Simulation summary

compound  symmetry  functional  remark  result  measured
W6SiAs  Pm-3  PET-MAD-S 1.6 (machine-learned potential)  -  shear modulus (VRH average) 129.7 GPa; Hill-averaged Young's modulus 330.2 GPa; stiffness matrix element C11 463.6 GPa; stiffness matrix element C12 131.3 GPa; stiffness matrix element C44 109.9 GPa; ν (Hill average) 0.273  -
TiNbCN  P-3m1  PET-MAD-S 1.6 (machine-learned potential)  -  shear modulus (VRH average) 158.8 GPa; Hill-averaged Young's modulus 394.5 GPa; stiffness matrix element C11 486.6 GPa; stiffness matrix element C12 103.0 GPa; stiffness matrix element C13 136.9 GPa; stiffness matrix element C33 584.1 GPa  TiNbCN (alloy, Fm-3m): Young's modulus = 460 GPa (sound velocity)
Ba5N2S2  C2/m  SevenNet-0+D3(BJ) (machine-learned potential)  -  shear modulus (VRH average) 13.87 GPa; Hill-averaged Young's modulus 36.94 GPa; frequency of the highest optical mode at Γ in the computed cell 293.6 cm⁻¹; ν (Hill average) 0.332; polycrystalline longitudinal elastic wave velocity v_l 3.415 km/s; transverse acoustic velocity v_T in polycrystalline form 1.712 km/s  -
Sc2FeRuIn2  Amm2  SOGGA  -  shear modulus (VRH average) 62.88 GPa; Hill-averaged Young's modulus 161.1 GPa; ν (Hill average) 0.281; polycrystalline longitudinal elastic wave velocity v_l 5.175 km/s; transverse acoustic velocity v_T in polycrystalline form 2.858 km/s; Debye temperature derived from elastic moduli 367.8 K  -
SrCaC4N4S4  C2  PET-OMAD-S (machine-learned potential)  -  shear modulus (VRH average) 14.53 GPa; Hill-averaged Young's modulus 35.96 GPa; ν (Hill average) 0.238; polycrystalline longitudinal elastic wave velocity v_l 4.182 km/s; transverse acoustic velocity v_T in polycrystalline form 2.453 km/s; Debye temperature derived from elastic moduli 310.7 K  -
In2Ga4As3Sb3  P3m1  PET-OMat-S (machine-learned potential)  -  shear modulus (VRH average) 27.56 GPa; Hill-averaged Young's modulus 69.20 GPa; stiffness matrix element C11 89.00 GPa; stiffness matrix element C12 29.30 GPa; stiffness matrix element C13 22.74 GPa; stiffness matrix element C33 96.99 GPa  -
low-cristobalite gallium phosphate  -  r2SCAN  -  shear modulus (VRH average) 24.66 GPa; Hill-averaged Young's modulus 49.68 GPa; ν (Hill average) 0.007; polycrystalline longitudinal elastic wave velocity v_l 3.903 km/s; transverse acoustic velocity v_T in polycrystalline form 2.750 km/s  -
HfTiAl6  P-6m2  PET-OMat-S (machine-learned potential)  -  shear modulus (VRH average) 56.57 GPa; Hill-averaged Young's modulus 142.7 GPa; stiffness matrix element C11 189.2 GPa; stiffness matrix element C12 63.58 GPa; stiffness matrix element C13 66.55 GPa; stiffness matrix element C33 134.5 GPa  -
BaSr3Te4  Cmmm  PET-MAD-S 1.6 (machine-learned potential)  -  shear modulus (VRH average) 20.41 GPa; Hill-averaged Young's modulus 51.08 GPa; ν (Hill average) 0.252; polycrystalline longitudinal elastic wave velocity v_l 3.561 km/s; transverse acoustic velocity v_T in polycrystalline form 2.052 km/s; Debye temperature derived from elastic moduli 200.0 K  -
La3AgN3  P4/mmm  PET-OMat-S (machine-learned potential)  -  shear modulus (VRH average) 51.17 GPa; Hill-averaged Young's modulus 131.8 GPa; stiffness matrix element C11 166.9 GPa; stiffness matrix element C12 75.00 GPa; stiffness matrix element C13 63.48 GPa; stiffness matrix element C33 192.8 GPa  -
LuZr3N4  Pm-3m  PET-OMAD-S (machine-learned potential)  -  shear modulus (VRH average) 149.8 GPa; Hill-averaged Young's modulus 366.8 GPa; stiffness matrix element C11 489.5 GPa; stiffness matrix element C12 87.98 GPa; stiffness matrix element C44 123.0 GPa; ν (Hill average) 0.224  -
Pd5Cd  P4/mmm  PET-OMat-S (machine-learned potential)  -  shear modulus (VRH average) 40.41 GPa; Hill-averaged Young's modulus 110.7 GPa; stiffness matrix element C11 184.7 GPa; stiffness matrix element C12 101.1 GPa; stiffness matrix element C13 135.8 GPa; stiffness matrix element C33 168.1 GPa  -
Mg8SnGe3  Pm-3m  PBEsol  -  shear modulus (VRH average) 38.10 GPa; Hill-averaged Young's modulus 91.37 GPa; frequency of the highest optical mode at Γ in the computed cell 326.6 cm⁻¹; E_mix (ref. Mg2Ge and Mg2Sn, both Fm-3m) 11.87 meV/atom; ν (Hill average) 0.199; polycrystalline longitudinal elastic wave velocity v_l 5.563 km/s  -
ZnHfO3  R3c  SevenNet-l3i5 (machine-learned potential)  -  shear modulus (VRH average) 72.43 GPa; Hill-averaged Young's modulus 186.6 GPa; stiffness matrix element C11 267.4 GPa; stiffness matrix element C12 111.5 GPa; stiffness matrix element C13 92.79 GPa; stiffness matrix element C33 205.2 GPa  -
TiNb2Sn  P4_2/mmc  MACE-MPA-0 (machine-learned potential)  doubtful: the cell is unstable against strain in DFT  shear modulus (VRH average) 66.29 GPa; Hill-averaged Young's modulus 171.4 GPa; stiffness matrix element C11 244.5 GPa; stiffness matrix element C12 68.09 GPa; stiffness matrix element C13 89.80 GPa; stiffness matrix element C33 259.4 GPa  -
MoPd3  P6_3/mmc  PET-OMat-S (machine-learned potential)  -  shear modulus (VRH average) 77.20 GPa; Hill-averaged Young's modulus 206.6 GPa; stiffness matrix element C11 324.5 GPa; stiffness matrix element C12 162.8 GPa; stiffness matrix element C13 144.4 GPa; stiffness matrix element C33 360.1 GPa  -
Sc3Au2Zn  P4/mmm  MACE-MPA-0 (machine-learned potential)  -  shear modulus (VRH average) 40.11 GPa; Hill-averaged Young's modulus 102.5 GPa; stiffness matrix element C11 113.7 GPa; stiffness matrix element C12 60.28 GPa; stiffness matrix element C13 57.75 GPa; stiffness matrix element C33 113.8 GPa  -
Ti3NbAl4  C2/m  PET-OMAD-S (machine-learned potential)  -  shear modulus (VRH average) 63.99 GPa; Hill-averaged Young's modulus 161.4 GPa; ν (Hill average) 0.261; polycrystalline longitudinal elastic wave velocity v_l 6.641 km/s; transverse acoustic velocity v_T in polycrystalline form 3.775 km/s; Debye temperature derived from elastic moduli 496.6 K  -
Sc2Te  I4/mmm  PET-OMat-S (machine-learned potential)  -  shear modulus (VRH average) 31.50 GPa; Hill-averaged Young's modulus 81.82 GPa; stiffness matrix element C11 96.13 GPa; stiffness matrix element C12 54.36 GPa; stiffness matrix element C13 48.32 GPa; stiffness matrix element C33 117.5 GPa  -
barium aluminum tantalate  P4/mmm  MACE-MPA-0 (machine-learned potential)  -  shear modulus (VRH average) 96.42 GPa; Hill-averaged Young's modulus 237.7 GPa; ν (Hill average) 0.233; polycrystalline longitudinal elastic wave velocity v_l 6.209 km/s; transverse acoustic velocity v_T in polycrystalline form 3.666 km/s; Debye temperature derived from elastic moduli 509.2 K  -
Rh6Cu3SnSi2  Immm  PET-OMat-S (machine-learned potential)  -  shear modulus (VRH average) 73.24 GPa; Hill-averaged Young's modulus 196.0 GPa; frequency of the highest optical mode at Γ in the computed cell 278.9 cm⁻¹; E_mix (ref. Rh2CuSi and Rh2CuSn, both Fm-3m) 6.300 meV/atom; ν (Hill average) 0.338; polycrystalline longitudinal elastic wave velocity v_l 5.454 km/s  -
La2Ni2Al  Immm  SevenNet-l3i5 (machine-learned potential)  -  shear modulus (VRH average) 16.48 GPa; Hill-averaged Young's modulus 45.94 GPa; ν (Hill average) 0.394; polycrystalline longitudinal elastic wave velocity v_l 3.764 km/s; transverse acoustic velocity v_T in polycrystalline form 1.573 km/s; Debye temperature derived from elastic moduli 191.8 K  -
BaMoAsO6  P312  PBEsol  doubtful  shear modulus (VRH average) 38.73 GPa; Hill-averaged Young's modulus 102.4 GPa; stiffness matrix element C11 221.0 GPa; stiffness matrix element C12 116.3 GPa; stiffness matrix element C13 46.61 GPa; stiffness matrix element C33 101.5 GPa  -
Sc4TiO8  C2/m  rigid-ion Morse (force field)  doubtful: it relaxed to a cell whose proportions differ from the given one's by over 8%  shear modulus (VRH average) 56.36 GPa; Hill-averaged Young's modulus 147.8 GPa; ν (Hill average) 0.311; polycrystalline longitudinal elastic wave velocity v_l 7.758 km/s; transverse acoustic velocity v_T in polycrystalline form 4.059 km/s; Debye temperature derived from elastic moduli 570.8 K  -